DFT results

At the r2SCAN+rVV10 level, tetragonal cobalt sulfide CoS2 [P42/nmc] shows a theoretical band gap of 0.00 eV. Experimentally, CoS2 (Pa-3) has a band gap of 0 eV (a metal, no gap).

At the r2SCAN+U level, cubic strontium manganese titanium oxide Sr4MnTi3O12 [Im-3m] shows a maximum local moment m_max of 2.58 μB, a magnetization of 0.00 T and an energy by which FM order is favored over the best competing order of -3 meV per magnetic atom.

At the r²SCAN level, a (11-23)-oriented surface of rhombohedral iron aluminum silicide Fe4AlSi3 [R3] (remark: on the Fe2AlSi side of (11−23), next to Fe) shows a ΔE‡_diss(NH3*, r²SCAN) of 1.01 eV, a transition-state energy ETS for dissociative adsorption of NH3 (r²SCAN) of -0.07 eV and an E_ads(dissociated NH3, adjacent fragments, r2SCAN) of -1.03 eV.

At the r²SCAN level, InGaAsP [R3m] shows a theoretical Eg (direct) of 0.75 eV.

According to r²SCAN, a (210)-oriented surface of orthorhombic TiSi2O6 [Pbca] has a surface energy σ of 0.65 J m⁻².

At the r²SCAN level, a (100)-oriented surface of L10 PdAu shows an electron work function of 5.05 eV.

According to r2SCAN+U, triclinic rubidium potassium molybdenum oxide RbK6Mo3O13 [P-1] has a ΔEf of -2.07 eV per atom.

According to HSE, monoclinic LuAgSi2O6 [C2/c] has a volume of 12.6 Å^3/atom.

According to r²SCAN, monoclinic lithium niobium oxide LiNb5O8 [P21/c] has a bulk modulus of 114 GPa.

According to evGW0, trigonal Sc2TeO6 [P321] has a theoretical band gap of 6.13 eV.

At the r²SCAN level, Lu7AgGe4O20 [P-1] shows a volume of 13.3 Å^3/atom.

At the r²SCAN level, K6PdPt(HSO3)2(SO3)2Cl4 [P1] shows a volume of 18.4 Å^3/atom.